DFT-HSE06 run on ZnInAlS4 (I-4) finished: calculated Eg (direct) = 3.33 eV
DFT-HSE06 run on In2SnTe (indium tin telluride) (I-42d) finished: calculated Eg (direct) = 0.23 eV, calculated band gap with SOC = 0.00 eV
DFT-HSE06 run on Al2Te3 (Cc) finished: calculated Eg (direct) = 2.24 eV [observed: Al2Te3 (wurtzite, P63mc): optical gap = 2.2 eV (300 K)]
DFT-HSE06 run on AgHg2GaS4 (silver mercury gallium sulfide) (I-42m) finished: calculated Eg (direct) = 1.19 eV, calculated band gap with SOC = 1.18 eV, ρ = 6.16 g/cm^3, ΔE vs. competing phases = 2 meV atom⁻¹
DFT-HSE06 run on CdInAlS4 (cadmium indium aluminum sulfide) (I-4) finished: calculated Eg (direct) = 3.19 eV
DFT-HSE06 run on ordered CuIn0.5Al0.5SeS (P1) finished: calculated Eg (direct) = 1.77 eV, ρ = 4.71 g/cm^3, ΔE vs. competing phases = 40 meV atom⁻¹
DFT-HSE06 run on Zn2BeO3 (zinc beryllium oxide) (Cmc2_1) finished: calculated Eg (direct) = 3.98 eV
DFT-HSE06 run on CuGa3P2Se2 (Fmm2) finished: calculated Eg (direct) = 1.56 eV
DFT-HSE06 run on In2Te2S (Cc) finished: calculated Eg (direct) = 2.01 eV
DFT-HSE06 run on ordered CuInSe0.5S1.5 (C2) finished: calculated Eg (direct) = 1.18 eV, ρ = 4.95 g/cm^3, ΔE vs. competing phases = 4 meV atom⁻¹ [observed: CuInSe0.5S1.5 (alloy, I-42d): band gap = 1.3 eV (film, spray pyrolysis)]
DFT-HSE06 run on HgCd2Zn2Se5 (I-4m2) finished: calculated Eg (direct) = 1.23 eV
DFT-HSE06 run on perovskite MnVO3 finished: calculated Eg (direct) = 0.98 eV
DFT-HSE06 run on Mg2ZnS3 (magnesium zinc sulfide) (Cc) finished: calculated Eg (direct) = 4.07 eV, ρ = 2.67 g/cm^3, ΔE vs. competing phases = 22 meV atom⁻¹
HSE06+D3 run on Ho2S3 (holmium(III) sulfide) (Pnma) (remark: 4f levels left out) finished: calculated Eg (direct) = 1.17 eV [observed: Ho2S3 (monoclinic, P21/m): band gap = 2.58 eV]
DFT-HSE06 run on MgSnO3 (magnesium metastannate) (Pbca) finished: calculated Eg (direct) = 3.18 eV
DFT-HSE06 run on Ta3N5 (tantalum(V) nitride) (Cmcm) finished: calculated Eg (direct) = 2.48 eV
DFT-HSE06 run on Ba4Ta6O19 (I23) finished: calculated Eg (direct) = 3.31 eV
DFT-HSE06 run on Ba3AlSb3 (barium aluminum antimonide) (Cmce) finished: calculated Eg (direct) = 0.98 eV
DFT-HSE06 run on Na2PtO2 (sodium platinum oxide) (Immm) finished: calculated Eg (direct) = 3.25 eV
DFT-HSE06 run on CuHg2BS4 (I-4) finished: calculated Eg (direct) = 1.25 eV
DFT-HSE06 run on Sc2TeSe2 (Immm) finished: calculated Eg (direct) = 2.09 eV
DFT-HSE06 run on rutile GeO2 (P42/mnm) finished: calculated Eg (direct) = 3.65 eV, calculated band gap with SOC = 3.65 eV [observed: band gap = 4.68 eV (rutile, 10 K, optical absorption), band gap = 4.68 eV (rutile)]
r2SCAN+U run on Mn5V4O12 (C2/c) finished: calculated Eg (direct) = 0.68 eV
DFT-HSE06 run on Cu2CdGeTe2S2 (Pmn2_1) finished: calculated Eg (direct) = 1.55 eV
DFT-HSE06 run on wurtz-kesterite Li2ZnSnS4 finished: calculated Eg (direct) = 3.37 eV, calculated band gap with SOC = 3.35 eV [observed: band gap = 2.87 eV (powder, diffuse reflectance)]
DFT-HSE06 run on LaCu3S3 (lanthanum copper sulfide) (R-3) finished: calculated Eg (direct) = 2.36 eV
DFT-HSE06 run on C6O3N6 (P21) finished: calculated Eg (direct) = 3.91 eV
DFT-HSE06 run on RbCaAs (rubidium calcium arsenide) (P4/nmm) finished: calculated Eg (direct) = 2.32 eV
DFT-HSE06 run on Sr3Al2O6 (tristrontium aluminate) (R-3) finished: calculated Eg (direct) = 4.96 eV, calculated band gap with SOC = 4.93 eV, ρ = 4.06 g/cm^3, ΔE vs. competing phases = 28 meV atom⁻¹ [observed: Sr3Al2O6 (Pa-3): band gap = 6.3 eV]
DFT-HSE06 run on Sr5Nb4O15 (strontium niobium oxide) (P-3c1) finished: calculated Eg (direct) = 4.50 eV, calculated band gap with SOC = 4.46 eV, ρ = 5.48 g/cm^3, ΔE vs. competing phases = -5 meV atom⁻¹ [observed: band gap = 4.04 eV (powder, diffuse reflectance onset), optical gap = 4.04 eV (at an unstated temperature, from the onset of diffuse reflectance, on a powder); Sr5Nb4O15 (phase not stated): density = 5.49 g/cm³ (from XRD lattice parameters)]
DFT-r2SCAN run on Lu2ZrO5 (lutetium zirconium oxide) (C2/m) finished: calculated Eg (direct) = 3.84 eV
DFT-HSE06 run on Ge3AsP2 (C2/m) finished: calculated Eg (direct) = 1.21 eV